1. CoNiCuAl in P4mm, with the lattice vectors of IrNiCuAl: LAK (remark: doubtful) average band velocity magnitude at EF 3.200 10⁵ m/s
2. Se in C2/m, at 1 GPa: LDA average band velocity magnitude at EF 5.657 10⁵ m/s
3. NaGe in Fd-3m: PBEsol average band velocity magnitude at EF 6.300 10⁵ m/s
4. titanium nitride: SCAN (remark: doubtful) average band velocity magnitude at EF 7.353 10⁵ m/s
5. hcp rhenium in P63/mmc: PBEsol (remark: doubtful) average band velocity magnitude at EF 5.160 10⁵ m/s
6. titanium diselenide in P-3m1, with the lattice vectors of SnSe2: PBE+D3(BJ) average band velocity magnitude at EF 1.998 10⁵ m/s, Voigt–Reuss–Hill shear modulus 13.56 GPa, Young's modulus E in the Hill approximation 26.74 GPa, second-order elastic constant C11 57.00 GPa, second-order elastic constant C12 0.16 GPa, second-order elastic constant C13 -2.89 GPa; vs observed: unstrained TiSe2 (P-3m1): C12 = 42 GPa; unstrained TiSe2 (trigonal, P-3m1): C11 = 120 GPa (single crystal, inelastic neutron scattering)
7. Ag2Hg in P6/mmm, with the lattice vectors of Ag2Bi: PBE+D3(BJ) (remark: doubtful) average band velocity magnitude at EF 10.31 10⁵ m/s
8. silver indium selenide in P3m1: r2SCAN (remark: doubtful) average band velocity magnitude at EF 2.976 10⁵ m/s
9. Co2FeAl in Fm-3m, +0.5% [001] uniaxial strain: PBE+rVV10L average band velocity magnitude at EF 6.397 10⁵ m/s, maximum local spin moment 2.750 μ_B; vs observed: CoFe0.5Al0.5 (Pm-3m): ordered moment = 2.68 μB (film, 10 nm, for Fe, 300 K, XMCD sum rules)
10. L10 NiCu: r2SCAN average band velocity magnitude at EF 3.113 10⁵ m/s
11. AuGaSe2 in P3m1: optB88-vdW (remark: doubtful) average band velocity magnitude at EF 3.003 10⁵ m/s
12. TlGaNP in R3m, at 3 GPa: r2SCAN+D3(BJ) (remark: doubtful) average band velocity magnitude at EF 7.665 10⁵ m/s
13. AgAl3 in Cmmm, with the lattice vectors of CuAl3: r2SCAN (remark: doubtful) average band velocity magnitude at EF 10.27 10⁵ m/s
14. Pt3In in Pm-3m, with the lattice vectors of Pt3Ag: LDA average band velocity magnitude at EF 4.162 10⁵ m/s, Voigt–Reuss–Hill shear modulus 96.50 GPa, Young's modulus E in the Hill approximation 261.8 GPa, second-order elastic constant C11 390.7 GPa, second-order elastic constant C12 260.9 GPa, second-order elastic constant C44 125.9 GPa
15. ordered MnSe0.5Te0.5 in P3m1, with the lattice vectors of Zn2SeTe: PBE average band velocity magnitude at EF 1.713 10⁵ m/s, maximum local spin moment 4.162 μ_B
16. AgGa in R-3m, with the lattice vectors of AgAl: PBE (remark: doubtful) average band velocity magnitude at EF 10.81 10⁵ m/s